First-principles data

## wurtzite zinc sulfide (space group P6_3mc, no. 186), Pt substitutional on Zn, 1/18 substitution
MS-B86bl results
computed largest gap near EF: 1.258 eV
computed electronic gap between occupied and empty levels: 0.328 eV
expt.: undoped ZnS (2H, P63mc): band gap = 3.91 eV (2 K, gap at Gamma)

## beta1-K2ThF6
B3LYP results
computed largest gap near EF: 9.114 eV
computed electronic gap between occupied and empty levels: 9.114 eV

## scheelite-type yttrium orthovanadate (space group I4_1/a, no. 88)
DSH results
computed largest gap near EF: 5.889 eV
computed electronic gap between occupied and empty levels: 5.889 eV
expt.: YVO4 (zircon, I41/amd): band gap = 3.8 eV (single crystal, optical absorption and reflectance)

## SrGa2B2O7 (space group Cmcm, no. 63), neutral O-site vacancy (site 1 of 4), cell size N_atoms = 48
MS1 results
computed largest gap near EF: 4.065 eV
computed electronic gap between occupied and empty levels: 4.065 eV

## MgSnO2 (space group Aem2, no. 39), neutral O-site vacancy (5-fold site), cell size N_atoms = 32
LDA results
computed largest gap near EF: 0.681 eV
computed electronic gap between occupied and empty levels: 0.681 eV

## MgCu2SnS4 (space group I-42m, no. 121)
r2SCAN results
computed largest gap near EF: 0.620 eV
computed electronic gap between occupied and empty levels: 0.620 eV
expt.: band gap = 1.6 eV

## pyrite-type SiN2
DSH results
computed largest gap near EF: 7.502 eV
computed electronic gap between occupied and empty levels: 7.502 eV

## Ca6Si2O (space group P2_1/c, no. 14)
r2SCAN+D3(BJ)-ATM results
computed largest gap near EF: 0.484 eV
computed electronic gap between occupied and empty levels: 0.484 eV